DFT results

| formula | symmetry | measured | functional | formation energy [eV/atom] |
|---|---|---|---|---|
| BiSeI | Pnma | formation enthalpy = -103 kJ/mol (at 298 K, by electromotive force measurements) | PET-MAD-S 1.6 (machine-learned potential) | -0.6 |